Calculated properties

Compound & Space group & System & Method & Volume [Å³ per atom] & experiment \\
\hline
YAlO$_{3}$ (yttrium orthoaluminate) & Imma & -2.25% uniaxial strain along [100] & PBEsol & 9.9 & unstrained YAlO3 (P63/mmc): volume 12.34 Å³/atom (diffraction) \\
Li$_{2}$PtPdZn$_{4}$ & R$\bar{3}$m & - & PBEsol & 13.3 & - \\
Sn2GeSi & P-4m2 & -1.5% biaxial strain in the (001) plane & PBEsol & 27.3 & - \\
TlGaSTe & Fmmm & at 1 GPa & SevenNet-l3i5 (machine-learned potential) & 26.6 & - \\
Pb$_{2}$SSe & P4/mmm & - & PBE & 28.6 & - \\
CdSn2ZnO4 & Pmm2 & at 6 GPa & PBE+D3(BJ) & 14.5 & - \\
thiogallate-type cadmium thioaluminate & - & -1% biaxial strain in the (110) plane & PBEsol & 21.8 & unstrained CdAl2S4 (I-4): volume 22.82 Å³/atom (diffraction) \\
MgZnO$_{2}$ & Pmmn & +3.6% uniaxial strain along [001] & rigid-ion Morse (force field) & 9.5 & - \\
Lu$_{2}$TaNbO$_{8}$ & P2 & -1.5% uniaxial strain along [100] & MACE-MPA-0+D3(BJ) (machine-learned potential) & 11.7 & - \\
Ba$_{3}$FeSb$_{3}$ & Cmce & - & PBE & 38.3 & - \\
Fe$_{3}$CoNi$_{8}$ & Pmmm & -0.75% biaxial strain in the (100) plane & PBEsol & 10.5 & - \\
LiAg$_{3}$Cl$_{4}$ & P$\bar{4}$3m & - & GFN1-xTB (tight binding) & 24.6 & - \\